Simulation summary

Calculations on PtSn3S6Se2 in P3m1 (-2.4% uniaxial strain parallel to [11-20]) with TM yield a calculated band gap of 0.39 eV.

Calculations on Ge2Si in I-4m2 (+4.5% shear strain between [001] and [110]) with PBEsol (remark: doubtful: the gap is so narrow that the bands may be crossed or inverted) yield a calculated band gap of 0.11 eV.

Calculations on Zn2Ni5FeC2 in I4/mmm with HSE06 yield a calculated band gap of 0.00 eV.

With GLLB-SC, we obtain for ScInGa2N4 in P2/m (+3% uniaxial strain along [001], other dimensions held) a calculated band gap of 1.59 eV.

Calculations on VLuO4 in I4_1/amd (using the BiVO4 cell parameters) with r2SCAN yield a calculated band gap of 3.17 eV. When VLuO4 (I41/amd) is measured, the optical gap is 3.76 eV (at an unstated temperature, by optical absorption, on a single crystal).

With HISS, we obtain for Cu2MgSiSe4 in I-42m a calculated band gap of 2.62 eV.

With rVV10, we obtain for SeS in P1 (remark: doubtful: it relaxed to a cell whose proportions differ from the given one's by over 8%) a calculated band gap of 1.08 eV.

With HSEsol, we obtain for Ag2ZnIn in R3m a calculated band gap of 0.00 eV.